Simulation summary

r2SCAN meta-GGA gives Fe2 O16 P5 (P2/c, #13) a largest atomic moment of 3.69 μB, a magnetisation of 0.00 T, a size of the spin polarisation at Fermi level of 0.00 % and a lead of parallel spins over the best other order of -5 meV per magnetic atom. r²SCAN+rVV10 predicts that Er8 Eu7 Te16 Y1 (R-3m, #166) (remark: 4f moments left out; the magnetic order is undecided) has a largest atomic moment of 6.90 μB, a magnetisation of 0.09 T, a size of the spin polarisation at Fermi level of 1 % and a lead of parallel spins over the best other order of -1 meV per magnetic atom. r2SCAN meta-GGA gives Fe1 Ir2 Ta1 (P4/mmm, #123) a largest atomic moment of 2.71 μB, a magnetisation of 0.00 T, a size of the spin polarisation at Fermi level of 0.00 % and a lead of parallel spins over the best other order of -76 meV per magnetic atom. r²SCAN+U predicts that YMnW2O8 (P2) (remark: the magnetic order is undecided) has a largest atomic moment of 4.20 μB, a magnetisation of 0.33 T and a lead of parallel spins over the best other order of -7 meV per magnetic atom. r2SCAN meta-GGA gives TaCoB (P-62m) a largest atomic moment of 1.14 μB, a magnetisation of 0.00 T, a size of the spin polarisation at Fermi level of 0.00 % and a lead of parallel spins over the best other order of -50 meV per magnetic atom. r²SCAN+rVV10 gives In1 Sc1 Zr2 (P4/mmm, #123) a largest atomic moment of 0.38 μB, a magnetisation of 0.00 T, a size of the spin polarisation at Fermi level of 0.00 % and a lead of parallel spins over the best other order of -9 meV per magnetic atom. r2SCAN meta-GGA gives Bi17 O34 W3 (P1, #1) (remark: the magnetic order is undecided) a largest atomic moment of 0.29 μB and a magnetisation of 0.01 T. r2SCAN meta-GGA gives VFeAs2 (Pmc21) a largest atomic moment of 2.58 μB, a magnetisation of 0.00 T, a size of the spin polarisation at Fermi level of 0.00 % and a lead of parallel spins over the best other order of -38 meV per magnetic atom. r²SCAN+U predicts that Cu7Mn11O24 (P1) has a largest atomic moment of 3.46 μB, a magnetisation of 0.96 T, a size of the spin polarisation at Fermi level of 100 % and a lead of parallel spins over the best other order of -13 meV per magnetic atom. r2SCAN meta-GGA gives Fe4 Y1 Zr1 (F-43m, #216) a largest atomic moment of 2.56 μB, a magnetisation of 0.86 T and a size of the spin polarisation at Fermi level of 16 %. r²SCAN+U predicts that B15 Ni8 O32 Sc1 (P1, #1) has a largest atomic moment of 1.72 μB, a magnetisation of 0.00 T and a lead of parallel spins over the best other order of -6 meV per magnetic atom. r2SCAN meta-GGA gives B2 Co2 Ta1 (C2/m, #12) (remark: the magnetic order is undecided) a largest atomic moment of 0.89 μB, a magnetisation of 0.40 T, a size of the spin polarisation at Fermi level of 24 % and a lead of parallel spins over the best other order of 0.0 meV per magnetic atom. r2SCAN meta-GGA gives Fe1 Mg7 O16 (R-3, #148) (remark: the magnetic order is undecided) a largest atomic moment of 3.42 μB, a magnetisation of 0.20 T and a lead of parallel spins over the best other order of 0.0 meV per magnetic atom. r2SCAN meta-GGA gives Al1 Ce1 Rh1 (Pnma, #62) (remark: the magnetic order is undecided) a largest atomic moment of 0.84 μB, a magnetisation of 0.14 T, a size of the spin polarisation at Fermi level of 37 % and a lead of parallel spins over the best other order of 2 meV per magnetic atom. r²SCAN+rVV10 gives As2 Cr1 Cu1 S6 (C2, #5) (remark: the magnetic order is undecided) a largest atomic moment of 2.73 μB, a magnetisation of 0.00 T and a lead of parallel spins over the best other order of 0.0 meV per magnetic atom. PBE0 gives Cr1 Hf7 O32 Zr8 (I-42m, #121) (remark: the magnetic order is undecided) a largest atomic moment of 1.62 μB and a magnetisation of 0.04 T. r²SCAN+rVV10 predicts that Ni2 Te3 V1 (P21/m, #11) has a largest atomic moment of 1.23 μB, a magnetisation of 0.00 T and a size of the spin polarisation at Fermi level of 0.00 %. r2SCAN meta-GGA predicts that AgCrZrS4 (Imma) has a largest atomic moment of 2.78 μB, a magnetisation of 0.00 T and a lead of parallel spins over the best other order of -8 meV per magnetic atom. HSE06 hybrid DFT predicts that Ca3 O6 Ta1 (R-3, #148) (remark: the magnetic order is undecided) has a largest atomic moment of 0.18 μB and a magnetisation of 0.08 T. r2SCAN meta-GGA predicts that FeNiPt2 (P4/mmm) has a largest atomic moment of 3.49 μB, a magnetisation of 1.11 T, a size of the spin polarisation at Fermi level of 52 % and a lead of parallel spins over the best other order of 36 meV per magnetic atom. r2SCAN meta-GGA gives spinel MnCr2S4 (Fd-3m) a largest atomic moment of 4.14 μB, a magnetisation of 0.54 T and a lead of parallel spins over the best other order of -5 meV per magnetic atom. Experiment gives it an ordered moment of 4.7 μB (for Mn, at 4.2 K, by neutron diffraction) and a saturation moment per atom of 0.1757 μB (single crystal, 1.8 K, SQUID magnetometry). GGA-PBEsol predicts that C8 Sc15 V1 (P3m1, #156) has a largest atomic moment of 0.37 μB, a magnetisation of 0.00 T, a size of the spin polarisation at Fermi level of 0.00 % and a lead of parallel spins over the best other order of -5 meV per magnetic atom. r2SCAN meta-GGA gives Co2 Ga9 Y3 (Immm, #71) a largest atomic moment of 1.19 μB, a magnetisation of 0.00 T, a size of the spin polarisation at Fermi level of 0.00 % and a lead of parallel spins over the best other order of -39 meV per magnetic atom. r2SCAN meta-GGA predicts that Al4 V11 (P42/mnm, #136) has a largest atomic moment of 1.02 μB, a magnetisation of 0.00 T and a size of the spin polarisation at Fermi level of 0.00 %. r2SCAN meta-GGA gives perovskite CaOsO3 (remark: the magnetic order is undecided) a largest atomic moment of 0.94 μB, a magnetisation of 0.00 T, a size of the spin polarisation at Fermi level of 0.00 % and a lead of parallel spins over the best other order of -3 meV per magnetic atom. r2SCAN meta-GGA gives Bi4 O19 Ru6 (P1, #1) a largest atomic moment of 0.92 μB and a magnetisation of 0.00 T. r2SCAN meta-GGA predicts that Ag1 Ca7 Ce8 H48 Re8 (F-43m, #216) (remark: the magnetic order is undecided) has a largest atomic moment of 0.86 μB, a magnetisation of 0.10 T and a lead of parallel spins over the best other order of 1 meV per magnetic atom. r²SCAN+U predicts that Ca1 Fe4 Mn4 O24 Sr7 (R3m, #160) has a largest atomic moment of 3.55 μB, a magnetisation of 0.58 T, a size of the spin polarisation at Fermi level of 6 % and a lead of parallel spins over the best other order of -22 meV per magnetic atom. r²SCANh gives Al35 As18 Mo1 P18 (Pm, #6) (remark: the magnetic order is undecided) a largest atomic moment of 1.75 μB and a magnetisation of 0.02 T. r²SCAN+rVV10 predicts that La2InO2 (I4/mmm) has a largest atomic moment of 0.64 μB, a magnetisation of 0.00 T and a lead of parallel spins over the best other order of -31 meV per magnetic atom. r2SCAN meta-GGA gives Ce1 Cu1 P2 Zn1 (P3m1, #156) (remark: the magnetic order is undecided) a largest atomic moment of 0.97 μB, a magnetisation of 0.00 T and a size of the spin polarisation at Fermi level of 0.00 %. r²SCAN+rVV10 gives Ca1 La1 Mg1 (P4/nmm, #129) (remark: the magnetic order is undecided) a largest atomic moment of 0.16 μB, a magnetisation of 0.00 T, a size of the spin polarisation at Fermi level of 0.00 % and a lead of parallel spins over the best other order of 0.0 meV per magnetic atom.